Simulation summary

Crystal  Symmetry  System  Method  Result  lab value
SnGe5C2  Cmm2  at 6 GPa  DFT-PBEsol  mass density 6.232 g/cm^3; mean nearest-neighbour distance 2.121 angstrom; smallest first-neighbour distance of germanium 1.989 angstrom  -
Ba2Sr7CaMg2  I4mm  -  DFT-r2SCAN  mass density 2.670 g/cm^3; mean nearest-neighbour distance 3.923 angstrom; a 6.107 angstrom; c lattice constant 32.58 angstrom; Ca–neighbour distance averaged over the 13 closest atoms 4.002 angstrom; Sr–neighbour distance averaged over the 13 closest atoms 4.243 angstrom  -
D03 Mg3Y  -  -  DFT-PBEsol  mass density 2.815 g/cm^3; mean nearest-neighbour distance 3.141 angstrom; a 7.255 angstrom; mean bond length between the Y site and its 8 nearest neighbours 3.141 angstrom  -
ordered Hg0.125Zn0.875Se  P3m1  -  DFT-r2SCAN  mass density 5.697 g/cm^3; mean nearest-neighbour distance 2.462 angstrom; a 4.041 angstrom; c lattice constant 26.59 angstrom; mean bond length between the Se site and its 4 nearest neighbours 2.483 angstrom  -
Zn4AlGa3P4O4  P1  -  DFT-r2SCAN  mass density 4.560 g/cm^3; mean nearest-neighbour distance 2.044 angstrom; a 5.857 angstrom; cell length b 6.088 angstrom; c lattice constant 7.001 angstrom; average distance between each Ga atom and its closest neighbour 1.936 angstrom  -
Na2Mg2PBi  P4mm  -  DFT-r2SCAN  mass density 3.727 g/cm^3; mean nearest-neighbour distance 2.828 angstrom; a 4.503 angstrom; c lattice constant 7.351 angstrom; average distance from the Na site to its first coordination shell 3.457 angstrom  -
Ti5Ga  Cmmm  -  DFT-PBEsol  mass density 5.333 g/cm^3; mean nearest-neighbour distance 2.810 angstrom; a 3.983 angstrom; cell length b 12.19 angstrom; c lattice constant 3.966 angstrom; average distance from the Ti site to its first coordination shell 2.936 angstrom  -
β-SnTe  -  -2.25% uniaxial strain along [001]  DFT-PBEsol  mass density 6.743 g/cm^3; mean nearest-neighbour distance 3.072 angstrom; smallest first-neighbour distance of tellurium 3.072 angstrom; longest center-to-vertex distance in the Te coordination polyhedron 3.142 angstrom; mean transverse strain ε_trans 0.002 %  unstrained SnTe (Fm-3m): density = 6.45 g/cm³ (298 K)
CuAlSSe  Cc  -  DFT-r2SCAN  mass density 4.203 g/cm^3; mean nearest-neighbour distance 2.306 angstrom; a 7.697 angstrom; cell length b 7.699 angstrom; c lattice constant 6.584 angstrom; lattice angle β of the conventional cell 125.3 degrees  -
Sr6SeTe3S2  C2  -  DFT-PBEsol  mass density 4.579 g/cm^3; mean nearest-neighbour distance 3.077 angstrom; a 7.769 angstrom; cell length b 13.46 angstrom; c lattice constant 7.763 angstrom; lattice angle β of the conventional cell 110.1 degrees  -
Sn5Se3Te2  C2/m  -  DFT-r2SCAN  mass density 6.165 g/cm^3; mean nearest-neighbour distance 2.998 angstrom; a 14.37 angstrom; cell length b 4.356 angstrom; c lattice constant 10.73 angstrom; lattice angle β of the conventional cell 119.5 degrees  -
TaRuRhGa  F-43m  -  DFT-r2SCAN  mass density 12.82 g/cm^3; mean nearest-neighbour distance 2.674 angstrom; a 6.175 angstrom; mean bond length between the Ta site and its 8 nearest neighbours 2.674 angstrom  -
CsYHgSe3  Cmcm  -  DFT-r2SCAN  mass density 5.715 g/cm^3; mean nearest-neighbour distance 2.852 angstrom; a 4.271 angstrom; cell length b 16.14 angstrom; c lattice constant 11.12 angstrom; mean bond length between the Hg site and its 4 nearest neighbours 2.671 angstrom  density = 5.954 g/cm³ (orthorhombic, single crystal, 153 K, calculated from X-ray cell), a = 4.223, b = 15.839, c = 10.997 Å (153 K, diffraction, on the paper's own axes)
SrPbF6  P312  -  DFT-r2SCAN  mass density 4.689 g/cm^3; mean nearest-neighbour distance 2.117 angstrom; c lattice constant 5.490 angstrom; mean bond length between the Pb site and its 6 nearest neighbours 2.073 angstrom  -
SnPb3SSe3  Pmm2  -  DFT-PBEsol  mass density 7.654 g/cm^3; mean nearest-neighbour distance 2.896 angstrom; a 4.242 angstrom; cell length b 8.488 angstrom; c lattice constant 6.080 angstrom; Se–neighbour distance averaged over the 6 closest atoms 3.025 angstrom  -
Be4Te3O  Amm2  -  DFT-r2SCAN  mass density 4.723 g/cm^3; mean nearest-neighbour distance 2.056 angstrom; a 3.813 angstrom; cell length b 9.183 angstrom; c lattice constant 8.733 angstrom; O–neighbour distance averaged over the 4 closest atoms 1.898 angstrom  -
AgMg2GaO4  I-42m  -  DFT-r2SCAN  mass density 4.771 g/cm^3; mean nearest-neighbour distance 1.944 angstrom; a 4.832 angstrom; c lattice constant 8.651 angstrom; mean bond length between the Mg site and its 4 nearest neighbours 1.992 angstrom  -
InGa3Al2P2As4  P1  -  DFT-r2SCAN  mass density 4.489 g/cm^3; mean nearest-neighbour distance 2.414 angstrom; a 6.942 angstrom; cell length b 6.943 angstrom; c lattice constant 6.944 angstrom; Ga–neighbour distance averaged over the 4 closest atoms 2.432 angstrom  -
LaPdSb  F-43m  -  DFT-r2SCAN  mass density 7.659 g/cm^3; mean nearest-neighbour distance 2.957 angstrom; a 6.828 angstrom; mean bond length between the Pd site and its 8 nearest neighbours 2.957 angstrom  -
MnNb2O6  C2/m  -  DFT-r2SCAN  mass density 4.911 g/cm^3; mean nearest-neighbour distance 1.881 angstrom; a 9.890 angstrom; cell length b 3.767 angstrom; mean bond length between the Nb site and its 4 nearest neighbours 1.901 angstrom  MnNb2O6 (columbite, Pbcn): density = 5.26 g/cm³ (pycnometry)
Ta2Nb4MoW5  I4/mmm  -  DFT-r2SCAN  mass density 14.43 g/cm^3; mean nearest-neighbour distance 2.790 angstrom; a 4.558 angstrom; c lattice constant 19.37 angstrom; Mo–neighbour distance averaged over the 8 closest atoms 2.792 angstrom; W–neighbour distance averaged over the 8 closest atoms 2.793 angstrom  -
K2CuGaF6  C2/m  -  DFT-r2SCAN  mass density 3.003 g/cm^3; mean nearest-neighbour distance 1.979 angstrom; a 7.107 angstrom; cell length b 9.931 angstrom; c lattice constant 6.029 angstrom; lattice angle β of the conventional cell 122.2 degrees  -
TaAlPt3  Cmcm  -  DFT-r2SCAN  mass density 16.77 g/cm^3; mean nearest-neighbour distance 2.636 angstrom; a 4.702 angstrom; cell length b 14.24 angstrom; c lattice constant 4.694 angstrom; average distance from the Pt site to its first coordination shell 2.887 angstrom  -
Cu2Ge  P-62m  -  DFT-r2SCAN  mass density 8.414 g/cm^3; mean nearest-neighbour distance 2.503 angstrom; a 7.032 angstrom; c lattice constant 2.761 angstrom; average distance from the Cu site to its first coordination shell 2.679 angstrom  -
NbTi3Si2Ge2  Pmmm  -  DFT-r2SCAN  mass density 5.843 g/cm^3; mean nearest-neighbour distance 2.606 angstrom; a 3.638 angstrom; cell length b 4.553 angstrom; c lattice constant 7.514 angstrom; mean bond length between the Nb site and its 12 nearest neighbours 2.838 angstrom  -
HfCoZnIn  Imm2  -  DFT-r2SCAN  mass density 10.93 g/cm^3; mean nearest-neighbour distance 2.741 angstrom; Hf–neighbour distance averaged over the 8 closest atoms 2.741 angstrom  -
WPt3  P4/mmm  -  DFT-PBEsol  mass density 21.19 g/cm^3; mean nearest-neighbour distance 2.731 angstrom; a 2.757 angstrom; c lattice constant 7.926 angstrom; mean bond length between the W site and its 12 nearest neighbours 2.734 angstrom  -
HfNbC  R3m  -  DFT-PBEsol  mass density 10.60 g/cm^3; mean nearest-neighbour distance 2.195 angstrom; a 3.186 angstrom; c lattice constant 15.16 angstrom; mean bond length between the Hf site and its 3 nearest neighbours 2.245 angstrom  -
Cs3SO4H  P-43m  -  DFT-HSE06  mass density 3.770 g/cm^3; mean nearest-neighbour distance 2.162 angstrom; a 6.022 angstrom; mean bond length between the H site and its 6 nearest neighbours 3.011 angstrom  -
Pb6ZnSe7  I4/mmm  -  DFT-r2SCAN  mass density 7.735 g/cm^3; mean nearest-neighbour distance 2.817 angstrom; a 4.344 angstrom; c lattice constant 42.36 angstrom; mean bond length between the Zn site and its 6 nearest neighbours 2.879 angstrom  -
BaSrZrPdO6  F-43m  -  DFT-r2SCAN  mass density 6.433 g/cm^3; mean nearest-neighbour distance 2.176 angstrom; a 8.120 angstrom; Ba–neighbour distance averaged over the 12 closest atoms 2.871 angstrom; Sr–neighbour distance averaged over the 12 closest atoms 2.871 angstrom  -
BSH  P21/m  -  HSE06+D3  mass density 1.756 g/cm^3; mean nearest-neighbour distance 1.435 angstrom; a 4.977 angstrom; cell length b 3.041 angstrom; c lattice constant 5.856 angstrom; lattice angle β of the conventional cell 110.5 degrees  -